Calculated properties

formula & space group & system & method & result & experimental value \\
\hline
ordered GeS0.25Se0.5Te0.25 & Pm & (001) plane strained biaxially by -0.5% & rev-vdW-DF2 & a-axis lattice constant 4.428 Å; unit-cell parameter b 3.900 Å; length of lattice vector c 11.09 Å; ρ_calc 5.272 g/cm^3; average nearest-neighbor distance ⟨dNN⟩ 2.559 Å; minimum first-shell distance around Ge 2.412 Å & - \\
NiPd2PtSi4 & Pm & uniaxial strain ∥ [010]: +1.5% & GGA-PBE & a-axis lattice constant 5.497 Å; unit-cell parameter b 3.556 Å; length of lattice vector c 5.938 Å; ρ_calc 8.284 g/cm^3; average nearest-neighbor distance ⟨dNN⟩ 2.395 Å; minimum first-shell distance around Si 2.364 Å & - \\
thortveitite-type Mg2As2O7 & C2/m & -0.8% uniaxial strain along [100] & GGA-PBEsol & a-axis lattice constant 6.422 Å; unit-cell parameter b 8.638 Å; length of lattice vector c 4.808 Å; ρ_calc 3.956 g/cm^3; average nearest-neighbor distance ⟨dNN⟩ 1.766 Å; minimum first-shell distance around Mg 2.044 Å & Mg2As2O7 (C2/m): a = 6.567, b = 8.524, c = 4.739 Å (X-ray diffraction, on the paper's own axes); unstrained Mg2As2O7 (thortveitite type, C2/m): density 4.004 g/cm³ (X-ray density) \\
Al2NiPt & Pmn21 & (100) plane strained biaxially by -1% & GGA-PBEsol & a-axis lattice constant 4.156 Å; unit-cell parameter b 5.081 Å; length of lattice vector c 5.094 Å; ρ_calc 9.501 g/cm^3; average nearest-neighbor distance ⟨dNN⟩ 2.478 Å; minimum first-shell distance around Pt 2.511 Å & - \\